First-principles data

Task: estimate the PBEsol result for sodium lanthanum zinc phosphide (NaLaZn4P4) (P2/m).
Answer: atomic volume 19.1 Å³/atom

Experimentally, CrSn2 (Fddd) has a volume of 19.68 Å³/atom (diffraction).
Task: estimate the PBEsol result for CrSn2 intermetallic (P6222).
Answer: atomic volume 19.6 Å³/atom

Q: What does PBE give for CsTlIBr2 (P4/mmm)?
A: The atomic volume is 43.4 Å³/atom.

Experiment gives BaZn2As2 (Pnma) a volume of 23.19 Å³/atom (diffraction).
Task: estimate the PET-OMAD-S (machine-learned potential) result for ThCr2Si2-type BaZn2As2.
Answer: atomic volume 22.3 Å³/atom

Q: What does PBEsol give for Ru2CuAl6 intermetallic (C2/m)?
A: The atomic volume is 13.8 Å³/atom.

Task: estimate the EAM (force field) result for PtAu intermetallic (P-6m2) (remark: doubtful: it relaxed to a cell whose proportions differ from the given one's by over 8%).
Answer: atomic volume 17.1 Å³/atom

Task: estimate the SevenNet-0 (machine-learned potential) result for hafnium tungsten oxide (HfWO4) (Pc).
Answer: atomic volume 11.8 Å³/atom

Task: estimate the MACE-MPA-0+D3(BJ) (machine-learned potential) result for germanium carbide (P-6m2).
Answer: atomic volume 12.4 Å³/atom

Task: estimate the PBE result for GeSb2Se4 (R-3m).
Answer: atomic volume 24.9 Å³/atom

Task: estimate the PET-MAD-S 1.6 (machine-learned potential) result for orthorhombic zinc silicon nitride.
Answer: atomic volume 10.3 Å³/atom

Task: estimate the PBE result for W4Ag intermetallic (Fmmm).
Answer: atomic volume 16.4 Å³/atom

As measured, Cd2SnO4 (Pbam) has a volume of 12.51 Å³/atom (diffraction).
Q: What does PET-OMAD-S (machine-learned potential) give for Cd2SnO4 (Pbam)?
A: The atomic volume is 12.7 Å³/atom.

Task: estimate the PET-OMAD-S+D3(BJ) (machine-learned potential) result for Cd2HgZn3Se3Te3 (P31m).
Answer: atomic volume 27.1 Å³/atom

Q: What does r2SCAN give for barium tin lead oxide (Ba2SnPbO6) (I4/m)?
A: The atomic volume is 14.9 Å³/atom.

Q: What does PBE give for SrLaBi intermetallic (I4/mmm)?
A: The atomic volume is 37.0 Å³/atom.

Experiment gives MgSiO3 (Pnma) a volume of 8.12 Å³/atom (diffraction).
Q: What does PET-MAD-S 1.6 (machine-learned potential) give for bridgmanite (magnesium metasilicate)?
A: The atomic volume is 8.1 Å³/atom.

In the lab, TaS2 (Fmm2) shows a volume of 35.06 Å³/atom (diffraction).
Q: What does rev-vdW-DF2 give for 3R-tantalum(IV) sulfide?
A: The atomic volume is 19.3 Å³/atom.

Task: estimate the PBE result for germanium arsenide (P4/mmm).
Answer: atomic volume 20.1 Å³/atom

Task: estimate the PBEsol result for Ga2Al2GeO8 (C2/m).
Answer: atomic volume 10.3 Å³/atom

Task: estimate the r2SCAN result for In2SeS (P4/mmm).
Answer: atomic volume 23.9 Å³/atom

Task: estimate the PET-MAD-S 1.6 (machine-learned potential) result for Ta2N (P-31m).
Answer: atomic volume 13.3 Å³/atom

Task: estimate the MACE-MPA-0+D3(BJ) (machine-learned potential) result for KNa5Sb2O8 (P2).
Answer: atomic volume 12.9 Å³/atom

Q: What does PBE+D3 give for SnGeSb4Te8 (Cm)?
A: The atomic volume is 32.3 Å³/atom.

Q: What does rev-vdW-DF2 give for 2H-WTe2 (P63/mmc)?
A: The atomic volume is 25.5 Å³/atom.